First-principles data

Cu2MgSnTe4 [I-4] | PET-OMat-S (machine-learned potential) (remark: without LO-TO splitting) | highest Γ-point phonon frequency: 245 cm^-1
α-Ga2O3 | PBE (remark: without LO-TO splitting) | highest Γ-point phonon frequency: 643 cm^-1 [experimental value: Ga2O3 (corundum, R-3c): highest zone-centre phonon 686.7 cm⁻¹ (film, Raman scattering)]
BiCl6LiRb2 [P4/mmm] | PBE (remark: without LO-TO splitting) | highest Γ-point phonon frequency: 255 cm^-1
NiRh2Ru [P3m1] | MACE-MPA-0 (machine-learned potential) (remark: without LO-TO splitting) | highest Γ-point phonon frequency: 251 cm^-1
BGeLiO4 [I-4], biaxially strained by -2.4% in the (001) plane | PBEsol (remark: without LO-TO splitting) | highest Γ-point phonon frequency: 927 cm^-1
MoTi [Cmmm] | PBEsol (remark: without LO-TO splitting) | highest Γ-point phonon frequency: 237 cm^-1
Cd2P2O7 [C2/m] | PET-MAD-S 1.6 (machine-learned potential) (remark: without LO-TO splitting) | highest Γ-point phonon frequency: 1068 cm^-1
AgAsO2 [C2] | PBEsol (remark: without LO-TO splitting) | highest Γ-point phonon frequency: 741 cm^-1